DFT results

- orthorhombic Sb2Se3 [Pnma]: PET-OMat (a learned potential that was trained on PBE), at its own relaxed structure and not DFT's volume 29.7 Å³ per atom [experiment: volume 27.09 Å³/atom (diffraction)]
- alpha-Na2B4O7: r2SCAN calculated energy gap 5.23 eV
- RbC8 [No. 70]: r²SCAN+D4 lattice parameter a 4.946 angstrom, cell length b 8.567 angstrom, unit-cell parameter c 22.468 angstrom [experiment: a = 4.926, b = 8.532, c = 22.471 Å (X-ray diffraction, on the paper's own axes)]
- GdAl2 [No. 227]: vdW-DF3-opt2 shear modulus of a randomly oriented polycrystal 61.4 GPa, aggregate Young's modulus 146 GPa, isotropic Poisson's ratio 0.188, elastic stiffness coefficient c11 166 GPa, elastic stiffness coefficient c12 33.8 GPa, elastic stiffness coefficient c13 33.8 GPa [experiment: C11 161 GPa, C12 34.92 GPa (4 K, measured elastic constants)]
- full-Heusler Ni2VSn: PBEsol μ_spin(V) 0.84 μ_B
- YNiSi3 [No. 65]: PBE+D3 speed of sound for longitudinal waves 7.24 km/s, transverse speed of sound 4.37 km/s, Θ_D 571 K [experiment: Debye temperature 466 K (orthorhombic Cmmm, single crystal, calorimetric, thermal relaxation calorimetry)]
- AuCu3-type LaPd3: PBEsol formation energy from the elements -0.79 eV/atom
- Ba4Ge3S9Cl2 [No. 173], on the r2SCAN+rVV10 structure: HSE06 calculated energy gap 3.78 eV [experiment: band gap 2.91 eV (hexagonal)]
- Cs2In2(Te4O10)(TeO3)2 [No. 2], on the r2SCAN structure: QSGW with the vertex calculated E_g^dir 5.90 eV
- CoCO3 [R-3c]: PBE, Reuss's bound, as under hydrostatic pressure B_0 111 GPa [experiment: bulk modulus 125 GPa (calcite structure, powder, 300 K, high-pressure energy-dispersive XRD)]
- hexagonal CdS, on the r2SCAN+rVV10 structure: r²SCANh calculated E_g^dir 2.25 eV [experiment: band gap 2.42 eV (hexagonal)]
- CsCl-type LuPd [No. 221]: OFR2 lattice parameter a 3.396 angstrom [experiment: a = 3.422 Å (diffraction)]
- Zn2PN3 [No. 36]: HSE06+D3 volume 10.2 Å³ per atom
- TlCuSe2 [No. 122]: AM05 volume 25.4 Å³ per atom [experiment: volume 24.81 Å³/atom (diffraction)]
- FeBr2 [No. 164]: revPBE (remark: it relaxed far from the starting structure) μ_spin(Fe) 3.52 μ_B [experiment: ordered moment 4.4 μB (CdI2-type, for Fe)]
- Cr2N [P-31m]: r2SCAN atomization energy per atom 4.36 eV/atom [experiment: cohesive energy 4.78 eV per atom (hexagonal, atomization enthalpy at 298 K, thermochemical cycle)]